With PBE, we obtain for the (010) face of ordered W$_{0.5}$Mo$_{0.5}$Si$_{2}$ (Pmmn) (3.9 Å thick film) a computed band gap of 0.00 eV.
Calculations on NbAgLi$_{2}$S$_{4}$ (P$\bar{4}$2m) with PET-MAD-S 1.6+D3(BJ) (machine-learned potential) (remark: doubtful: the cell and its end members may not have kept one structure) yield an energy of mixing from Li3NbS4 and Ag3NbS4 in the P-43m structure of -13.66 meV/atom.
With LDA, we obtain for a neutral O vacancy (site 2 of 2) in anhydrite (CaSO4) (Cmcm) (36-atom cell, from the pure elements) (remark: doubtful: it includes the strain energy of another functional's geometry) a formation energy of 3.36 eV.
Calculations on the (11$\bar{2}$0) face of FeCo (P$\bar{6}$m2) (4.8 Å thick film) with PBE yield a work function of 3.40 eV.
Calculations on Cd$_{2}$MgS$_{3}$ (Cm) with PBEsol (remark: doubtful: it relaxed to a cell whose proportions differ from the given one's by over 8%) yield a computed band gap of 1.68 eV.
Calculations on Cs2SnGeBrCl5 (Pmmm) with PBEsol yield a mean distance from Cl to its 2 nearest neighbours of 2.697 Å.
Calculations on the (100) face of Al$_{6}$In (C2/m) (9.4 Å thick film) with PBE yield a density of states within about 0.2 eV of the Fermi level of 0.512 states/eV per atom.
With PET-MAD-S 1.6 (machine-learned potential), we obtain for the (11$\bar{2}$0) face of ordered Zr$_{0.5}$Ti$_{0.5}$N (P$\bar{6}$m2) (4.6 Å thick film) a surface energy of 2.68 J/m².
With PET-MAD-S 1.6 (machine-learned potential), we obtain for ordered InP$_{0.4}$As$_{0.6}$ (R3m) a lowest optical phonon at the zone centre (negative if imaginary) of 32.18 cm⁻¹.
With PBEsol, we obtain for the (11-20) surface of In2GaSb3 (P3m1) (6.8 Å film) an electron affinity of 4.56 eV.
With PBEsol, we obtain for an As dopant on a Se site in CdMg$_{2}$Se$_{2}$S (Cmc2$_{1}$) (As doping level: 8.33%) a computed widest gap near the Fermi level of 1.323 eV and a computed gap between filled and empty levels of 0.298 eV.
With PBEsol, we obtain for the (11$\bar{2}$0) face of ordered In$_{0.5}$Ga$_{0.5}$P (P3m1) (8.0 Å thick film) an electron affinity of 3.81 eV.
Experimentally, SnO2 (rutile, P42/mnm) has a band gap of 3.7 eV. With PBEsol, we obtain for anatase-type tin dioxide a computed band gap of 1.01 eV.
With revPBE, we obtain for the (111) face of bcc iron (Im$\bar{3}$m) (4.9 Å thick film) a density of states within about 0.2 eV of the Fermi level of 1.246 states/eV per atom, a spin polarisation near the Fermi level of -20.63 % and a largest spin moment on one atom of 2.807 μB.
Calculations on Ti4Ni4Ge2PtSi (Pm) with r²SCAN (remark: doubtful: it includes the strain energy of another functional's geometry) yield an energy of mixing from Ti2Ni2GeSi and Ti2Ni2GePt in the Pmn21 structure of 2.950 meV/atom.
Calculations on NbLi$_{3}$Te$_{4}$ (P$\bar{4}$3m) with TPSS yield a mean electron effective mass of 1.45 electron masses.
Calculations on a K dopant on a Na site in NaLuS$_{2}$ (sodium lutetium sulfide) (R$\bar{3}$m) (sublattice concentration 1/7) with PBE+D3 yield a computed widest gap near the Fermi level of 2.292 eV and a computed gap between filled and empty levels of 2.292 eV.
With PBE, we obtain for ZnGeO3 (Ibam) a lattice constant a of 9.888 Å, a lattice constant b of 10.07 Å, a lattice constant c of 5.768 Å, a density of 4.300 g/cm³, a mean distance to the nearest neighbour of 1.809 Å and a mean distance from Ge to its 4 nearest neighbours of 1.768 Å.
Calculations on Br substituting for Se in SrMgSe2 (R-3m) (under -1.5% of biaxial strain in the (0001) plane ({111} on the underlying cubic axes), 7.14% Br) with LDA yield a computed widest gap near the Fermi level of 2.370 eV and a computed gap between filled and empty levels of 0.000 eV.
Measurements on NiSi (Pmmn) find a = 3.027 Å (powder XRD, on the paper's own axes). Measurements on NiSi (orthorhombic, Pnma) find a density of 5.92 g/cm³ (theoretical density). Calculations on NiSi (nickel monosilicide) (Pmmn) with PBE yield a lattice constant a of 3.008 Å, a lattice constant b of 3.295 Å, a lattice constant c of 4.717 Å, a density of 6.163 g/cm³, a mean distance to the nearest neighbour of 2.355 Å and a shortest distance between two atoms of 2.355 Å.
Calculations on an Ag dopant on a Zn site (site 4 of 4) in ordered Mg$_{0.375}$Zn$_{0.625}$O (Cm) (sublattice concentration 1/10) with r²SCAN+D3(BJ) yield a net spin moment of the cell of 1 μB and a largest spin moment on one atom of 0.297 μB.
With r²SCAN+D3(BJ), we obtain for InGaPAs (Cm) a computed widest gap near the Fermi level of 0.877 eV and a computed gap between filled and empty levels of 0.877 eV.
Calculations on an ultrathin sheet of InSbTe$_{3}$ with PBEsol yield a lattice constant a of 4.253 Å, a lattice constant b of 7.329 Å, a mean distance to the nearest neighbour of 2.938 Å, a height between the outermost atoms of 7.056 Å and a mean distance from In to its 6 nearest neighbours of 2.992 Å.
Experiment gives bulk BiTeI (P-3m1) a band gap of 0.38 eV. With HSE06@PBE, we obtain for an ultrathin sheet of BiTeI (bismuth telluroiodide) (P3m1) (3L) a computed smallest direct gap of 1.542 eV.
Calculations on a (101) thin film of FeNi (around 10 angstroms thick, outermost iron swapped out for platinum) with LDA yield a net magnetic moment of 1.10 μB per atom.
Calculations on Sn$_{4}$Cu (Ccce) with PET-OMAD-S (machine-learned potential) yield a volume of 23.3 Å³ per atom.
Calculations on C substituting for B in LaRu3B2 (P6/mmm) (1 in 12) with PBE yield a substitution energy of 0.94 eV.
With optB88-vdW, we obtain for NbTaPdS$_{6}$ (Cm) a density of states within about 0.2 eV of the Fermi level of 0.159 states/eV per atom.
With PET-MAD-S 1.6 (machine-learned potential), we obtain for the (010) surface of W3Mo (Cmmm) (8.9 Å film) a surface energy of 3.39 J/m².
Calculations on neutral interstitial Ba in benitoite-type TiBaSi$_{3}$O$_{9}$ (28-atom host supercell) with PBE yield a net spin moment of the cell of 2 μB and a largest spin moment on one atom of 0.818 μB.
Calculations on the (010) face of ordered Mg$_{0.25}$Cd$_{0.25}$Zn$_{0.5}$O (Amm2) (3.9 Å thick film) with PBEsol yield a surface energy of 2.65 J/m².
With vdW-DF-cx, we obtain for the (110) face of Ag$_{2}$Sc (I4/mmm) (12.6 Å thick film) a work function of 3.75 eV.